First-principles data

Bi-IV, (100) in-plane biaxial strain of -0.5%
functional: PBEsol
volume: 30.7 Å³/atom
measured: unstrained Bi (R-3m): volume = 35.38 Å³/atom (diffraction)

Sn3Si5 [C2/c]
functional: PBE
volume: 25.7 Å³/atom

seifertite (SiO2)
functional: r2SCAN
volume: 7.7 Å³/atom
measured: SiO2 (P3221): volume = 12.56 Å³/atom (diffraction)

Y2PF3 [Cmmm], at 4 GPa
functional: r2SCAN
volume: 22.5 Å³/atom

Nb2Si3C5 [R3m, #160]
functional: r2SCAN
volume: 11.8 Å³/atom

1T-TaSe2 [P-3m1], at 2 GPa
functional: LDA
volume: 19.8 Å³/atom
measured: TaSe2 (P63/mmc) at ambient pressure: volume = 21.58 Å³/atom (diffraction)

LiPOS [P3m1, #156]
functional: PBEsol
volume: 12.7 Å³/atom

ZrHf2SiO8 [Pm, #6]
functional: PBEsol
volume: 10.9 Å³/atom